Calculated properties

cleavage of chlorine from surface-bound SiCl2CH3, with SiClCH3 and Cl both staying adsorbed, on Mo3Si(110) terminated by silicon by harmonic transition-state theory on rev-vdW-DF2 (remark: this method missed its lab check on barriers) -> log10 of the forward rate constant in s⁻¹ (200 °C) 10.2, log10 of the forward rate constant in s⁻¹ (300 °C) 10.6, log10 of the forward rate constant in s⁻¹ (400 °C) 10.9, log10 of the backward rate constant in s⁻¹ (300 °C, per site at unit coverages) 10.7
acetylacetone (enol) adsorbed on fluorinated bixbyite Y2O3(111), with 3.1 bridging F per nm², 0.52 intact molecules per nm² by r²SCAN+rVV10 (remark: at best metastable, as a reacted form is lower in r2SCAN+rVV10) -> deformation energy of the surface 1.30 eV, deformation energy of the adsorbate 2.23 eV, interaction energy of the deformed adsorbate and surface -5.16 eV, nonlocal dispersion term of the adsorption energy -0.49 eV
sinoite (Si2ON2), Au_Si by G0W0 from r²SCAN + r²SCAN relaxation energies (remark: spin-orbit coupling matters here, and is left out; less sure for a partly filled d or f shell; the host's gap may be too narrow; a doubtful quasiparticle; not converged with the cell's size; not checked against measurements) -> transition level above valence band (0/-1) 2.52 eV
initially bare TiN(100), after adsorbing 22.4 H per nm², reaction H(g) → H(surface), 0.71 nm² cell by RPBE//r²SCAN+rVV10 (remark: not checked against measurements; a rebuilt layer, which a real surface needn't reach) -> mean reaction energy (from zero up to this coverage) -2.16 eV
H-covered In0.5Ga0.5P(001)-2×2, reaction CH3(g) + H* → CH4(g) (abstraction by a radical) at a surface P atom, one H on each dimer, 1.28 nm² cell by RPBE//r²SCAN+rVV10 (remark: r2SCAN+rVV10 missed its lab check on barriers; no saddle was found; one random arrangement of the alloy) -> overall barrier (largest rise from any state to a later one, desorption included) 0.02 eV
α-cristobalite SiO2(101) surface with a single-silanol density of 4.9 nm⁻², reaction O-MoOCl3* + H2O → O-MoCl3(OH)2* (addition across a double bond; following O-H* + MoOCl4 → O-MoOCl3* + HCl; the grafted Mo is bonded to one O of the surface), 1.63 nm² supercell by HSE06-D3(BJ)//r²SCAN+rVV10 (remark: not checked against measurements; a higher saddle may lie on the way) -> activation barrier (from the adsorbed state) 1.89 eV, transition-state energy (relative to the separated reactants) 1.04 eV, reverse barrier 0.64 eV
initially clean amorphous InGaZnO4 with 3.4 O atoms per nm² each replaced by 2 F, removal of one surface atom as GaF3(g), 1.16 nm² supercell by rev-vdW-DF2//r²SCAN+rVV10 (remark: not checked against measurements; a rebuilt layer, which a real surface needn't reach; an upper bound; one patch of a glass that a learned potential made) -> removal energy (at the easiest site found, with any ligands taken from the surface) 4.36 eV
gaseous ZrF4(C2H4)⁻, doublet, anion of: (ethylene)tetrafluorozirconium by ωB97X-D3(BJ) -> shortest Zr-F distance (center to ligand) 1.972 Å, longest Zr-F distance (center to ligand) 1.990 Å, Zr-C distance (center to ligand) 2.439 Å, smallest C2H4-Zr-F angle 84 degrees, largest C2H4-Zr-F angle 123 degrees, smallest F-Zr-F angle 93 degrees
a-InZnO (In:Zn = 1:5), O atom (bonded to 2 In and 2 Zn; 3.02 Å from the defect) at an O vacancy holding two H (charge 0; as two H on metals; the missing O was bonded to 3 In; nearest metals In at 2.0 Å, In at 2.3 Å, In at 2.8 Å, Zn at 3.5 Å and Zn at 3.6 Å) by r²SCAN (remark: such values missed their lab check; a learned potential made the glass) -> quadrupole coupling C_Q of ¹⁷O -2.99 MHz, field-gradient asymmetry η 0.45
Al–Kr pair (neutral atoms, isolated), lowest-lying state found, taken as positive with the positive pole at Kr by scalar-relativistic r²SCAN -> dipole moment (1.1 Å apart) 5.34 D, dipole moment (1.2 Å apart) 5.44 D, dipole moment (1.3 Å apart) 5.51 D, dipole moment (1.4 Å apart) 5.54 D, dipole moment (1.5 Å apart) 5.54 D, dipole moment (1.6 Å apart) 5.48 D
single Mg atom on suspended single-layer 1T-ZrS2 with one V_S in the top face by HSE06+rVV10 on r²SCAN+rVV10 geometries (remark: the same calculation in r2SCAN+rVV10 missed its lab check; a site away from the opening is lower) -> binding energy (at its deepest site, against the free atom, positive if bound) 1.72 eV, energy relative to an adatom on the pristine sheet (at its deepest site) -0.07 eV
bare amorphous HfO2, reaction aniline → NHPh* + H* (by N-H scission), 1.19 nm² cell by optB88-vdW//r²SCAN+rVV10 (remark: not checked against measurements; one patch of a glass that a learned potential made) -> reaction energy (from the separated reactants to the adsorbed products, with the surface annealed) -1.86 eV
gas-phase dissociation TeH(NMe2)⁺ → Te(NMe2) + H⁺ by ωB97M-V//ωB97X-D3(BJ) (remark: not checked against measurements) -> dissociation energy at 0 K 8.44 eV
amorphous Al2O3 with 7.2 F per nm², C atom (in C2H6In; bonded to 3 H and In; one of 2 alike) of reacted InMe3 (split into C2H6In (on F) and CH3 (on Al)), coverage 0.90 per nm² by r²SCAN+rVV10 (remark: one small patch, and a learned potential made the glass; the surface is metastable, as it has a lower form; other products may be lower) -> bond length C-H 1.09 Å, bond length C-In 2.12 Å, height above the adsorbate-free surface's top heavy atom 3.0 Å
amorphous In2O3 (a-In2O3), In atom (bonded to 5 O; 3.75 Å from the defect) at interstitial H (charge -1; as a hydroxyl; nearest metals In at 2.7 Å, In at 2.9 Å, In at 2.9 Å, In at 3.0 Å and In at 3.2 Å) by LAK on r²SCAN geometries (remark: such values missed their lab check, which had only other elements; a learned potential made the glass; the structure isn't a minimum in HSE06; it may ionize in a larger cell; metals trap two of the electrons, and in HSE06 such forms are almost never as stable as charge +1; includes a lasting rearrangement of the glass) -> quadrupole coupling C_Q of ¹¹⁵In -162 MHz
hydroxylated monoclinic ZrO2(-111), with 4.5 bridging OH per nm², surface Zr atom (bonded to 7 O, and to O of the adsorbate; 1.5 Å below the adsorbate-free surface's top heavy atom) beside reacted tBuCOOH (split into C5H9O2 (on Zr) and H (on O)), coverage 0.75 per nm² by HSE06 ΔSCF on r²SCAN+rVV10 geometries (remark: its lab check passed, but had no case like this; its calibration, in a metal, may not carry over; other products may be lower; less sure for a transition metal in a compound) -> core-level Zr 3d5/2 binding energy (from the vacuum level of the adsorbate-free surface, calibrated to one measured line) 186.72 eV
second transition state in the aqueous cleavage of the Si-H bond of Si-H at a corner of a ten-atom cage cut from silicon and capped with H, as on a (111) face (a cluster model of silicon) by F⁻, 3 further explicit waters, etchant at 1 mol/L, associative path; at this point: Si-H breaks by ωB97M-V/SMD//B3LYP-D4 -> Si-H Wiberg bond order (bond to the leaving group) 0.08, intrinsic atomic orbital charge on the central Si 0.57 e, intrinsic atomic orbital charge on the leaving H -0.46 e
non-polar orthorhombic (Pbcn) Hf0.5Zr0.5O2 with Ga on 3.12% of the cation sites and Ta on 3.12% of the cation sites, stress-free, one quasi-random Hf15Zr15GaTaO64 cell by HSE06 on r²SCAN+rVV10 geometries (remark: not checked against measurements) -> calculated band gap (counting any defect levels) 5.84 eV
beta-Ga2O3, C_Ga, C relaxed away from the tetrahedral Ga position, charge state +1, 1 × 10²⁰ defects per cm³, phonon–carrier scattering not included by PBEsol (partly with r²SCAN force constants) + T-matrix and Boltzmann transport (remark: the same calculation in r2SCAN missed its lab check on dopants that give free carriers; the defect's scattering is probably a little low) -> mean phonon-defect scattering rate (1.5 THz) 3.9 ns⁻¹, mean phonon-defect scattering rate (2 THz) 13 ns⁻¹, mean phonon-defect scattering rate (3 THz) 74 ns⁻¹, mean phonon-defect scattering rate (4 THz) 83 ns⁻¹, mean phonon-defect scattering rate (6 THz) 130 ns⁻¹
gas-phase protolysis Ir(acac)(cod) + HI → Ir(cod)I + Hacac, Hacac: acetylacetone (enol), acac: acetylacetonate, cod: 1,5-cyclooctadiene by ωB97M-V//ωB97X-D3(BJ) (remark: this method missed its lab check on transition metals' reaction enthalpies) -> reaction enthalpy at 298 K 46.7 kJ/mol, Gibbs energy of reaction at 100 °C and 1 bar 25.9 kJ/mol, Gibbs energy of reaction at 200 °C and 1 bar 20.4 kJ/mol, Gibbs energy of reaction at 300 °C and 1 bar 15.1 kJ/mol, Gibbs energy of reaction at 400 °C and 1 bar 9.9 kJ/mol
reaction [Fe(H2O)6]³⁺ + C5H7O2⁻ ⇌ [Fe(C5H7O2)(H2O)4]²⁺ + 2 H2O in aqueous solution, ligand, in any protonation state: acetylacetonate by r²SCAN-D4/SMD//B3LYP-D4 with 12 explicit outer waters (remark: the same calculation in ωB97M-V/SMD missed its lab check; the method's mean absolute error on like measurements is 1.9 log units) -> log10 of the binding constant at 25 °C 15.2
clean (111) surface of copper, reaction [C4H10O3P]* + Ru(dmbd)(CO)3 → [C4H10O3P]Ru(dmbd)(CO)2* + CO (Ru(dmbd)(CO)3 = tricarbonyl(2,3-dimethylbutadiene)ruthenium) at a full inhibitor layer of butylphosphonic acid (bound by BuPO3H2 → PC4H10O3* + ½ H2; 5.4 per nm²), 1.48 nm² slab cell, gas phase at 10 Pa by transition-state theory on r²SCAN+rVV10 (remark: not checked against measurements; from a constrained structure, not a true saddle; the final products' energy is unknown; with estimated vibrations) -> log10 of the net rate per site in s⁻¹, ignoring competing reactions (150 °C) -69.5, log10 of the net rate per site in s⁻¹, ignoring competing reactions (250 °C) -56.9, log10 of the net rate per site in s⁻¹, ignoring competing reactions (350 °C) -48.3
bare Ru(0001), inhibitor layer of diethyl disulfide (bound by Et2S2 → 2 C2H5S*), 1.57 nm² cell by optB88-vdW//r²SCAN+rVV10 (remark: r2SCAN+rVV10 missed its lab check on layers' densities and losses) -> saturation coverage (until sites run out or further molecules gain over 2.2 eV less than the first) 2.5 molecules per nm²
Ruddlesden-Popper Sr3Ti2O7 with 2 Ca for Sr in 2 formula units, lowest arrangement found, stress-free, space group Cc by DD-PBE0 on r²SCAN+rVV10 geometries (remark: not checked against measurements) -> calculated band gap 3.70 eV
cleavage of nitrogen from surface-bound CH3N, with CH3 and N both staying adsorbed, on RuAl(100) terminated by aluminum by rev-vdW-DF2 (remark: this method missed its lab check) -> activation barrier from the adsorbed reactant 1.76 eV
CH2OH(ads) → CHOH(ads) + H(ads) on the Co(0001) surface by r²SCAN+rVV10//rev-vdW-DF2 (remark: the same calculation in rev-vdW-DF2 missed its lab check) -> activation barrier from the adsorbed reactant 0.59 eV
reaction Mo((CH3)3CN)2(N(CH3)2)* → Mo((CH3)3CN)(N(CH3)2)* + (CH3)3CN* on Si-terminated tetragonal MoSi2(112) by harmonic transition-state theory on rev-vdW-DF2 (remark: this method missed its lab check on barriers; a lower path, on which other bonds change too, may exist) -> log10 of the forward rate constant in s⁻¹ (200 °C) 2.1, log10 of the forward rate constant in s⁻¹ (300 °C) 4.1, log10 of the forward rate constant in s⁻¹ (400 °C) 5.5, log10 of the backward rate constant in s⁻¹ (300 °C, per site at unit coverages) -4.9
Mo by rev-vdW-DF2 -> volume 15.6 Å³ per atom [expt.: volume = 15.57 Å³/atom (diffraction)]
YF3 (010), reaction YCl2* + F* → Y vacancy + YFCl2(g) at a top Y atom (originally bonded to 8 F), 1.66 nm² supercell by rev-vdW-DF2//r²SCAN+rVV10 (remark: not checked against measurements) -> desorption energy of the etch product 5.45 eV
gaseous Ru(chd), name: (1,3-cyclohexadiene)ruthenium by binary-encounter-Bethe (BEB) theory on Hartree-Fock orbitals with an ωB97M-V threshold (remark: not checked against measurements; Hartree-Fock's electronic state may differ from DFT's) -> peak total electron-impact ionization cross section 22.4 Å², electron energy at the peak of the ionization cross section 70 eV
an N dangling bond (backed by two Si and one Ga) near the interface of Si3N4 on the polar faces of Al0.25Ga0.75N, 1.1 Å into the amorphous Si3N4 from interface 1, the metal face, (0001), of Al0.25Ga0.75N against Si3N4, total charge 0, reaction: N• + H2 → N-H + H by r²SCAN+rVV10 (remark: one path at one site in one model; the released atom ends up bonded, not free; not checked against measurements) -> energy of the initial state relative to the neutral dangling bond alone and H2 in the gas 1.71 eV, energy of the final state relative to the neutral dangling bond alone and H2 in the gas 0.01 eV, reaction energy from separated reactants to separated products 0.60 eV
conversion of H2O2 + Ge(OH)3(NHGe(OH)3) to Ge(OH)3(OOH) + Ge(OH)3(NH2) in water, undissociated species, c = 1 mol/L, pure H2O as implicit solvent only by DLPNO-CCSD(T)/CBS//B3LYP-D4 plus ωB97M-V/SMD solvation (remark: checked against only a few measurements) -> Gibbs energy of reaction at 25 °C -1.1 kJ/mol